Formula, Symmetry, Case, Method, Remark, Atomic volume [Å^3/atom], measured
Hf₃Zr, Pmm2, -, SOGGA, -, 22, -
CdPtIn, F-43m, -, HSE06, -, 22, -
YInO3, Pnma, -, LDA, -, 13, YInO3 (P63cm): volume = 13.86 Å³/atom (diffraction)
Al₇P₃As₂Sb₂, R3m, -, PBEsol, -, 23, -
Au₂SiS₃, Cc, -, vdW-DF3-opt1, -, 21, -
Ag₂B₂SeS₃, P1, -, PBEsol, -, 20, -
Hf₂CCd, R3m, -, r²SCAN, -, 18, -
Ru₂RhAl, P2/m, -, PBEsol, -, 13, -
LiAg₂SbS₄, I-4, -, HSE12s, -, 24, -
Ti2CuAl3, Pm, -, EAM (force field), doubtful: it relaxed to a cell whose proportions differ from the given one's by over 8%, 17, -
HfZn₂, P-3m1, -, r²SCAN, -, 16, HfZn2 (Fd-3m): volume = 16.34 Å³/atom (diffraction)
Ir4PdPt3, I4/mmm, -, PET-OMat-S (machine-learned potential), -, 15, -
Ti₄PtLi, P4/mmm, -, r²SCAN, -, 17, -
Al₃GaSb₃P, R3m, -, HSE06, -, 27, -
Mg₂CdHgSe₄, Pm, -, r²SCAN, -, 29, -
Hf₂TiCN₂, I4/mmm, -, PBEsol, -, 11, -
Ba₃Sr, Pmm2, -, PBEsol, -, 56, -
ZnGaAlSeS₂Te, P1, -, PET-OMat-S+D3(BJ) (machine-learned potential), -, 24, -
Mg3ZnO4, Cmmm, at 4 GPa, PBEsol, -, 9, -
Ba₂TiGeO₆, Fm-3m, -, rigid-ion Morse (force field), -, 12, -
LaRu₂SiAs, I4mm, at 4 GPa, HSE06, -, 17, -
Cs₂KMoBr₄F₂, I4/mmm, -, r²SCAN, -, 31, -
CaScCu2Si2, P-3m1, -, SevenNet-0 (machine-learned potential), -, 18, -
HfV₂C₂, R-3m, -, MACE-MPA-0 (machine-learned potential), -, 12, -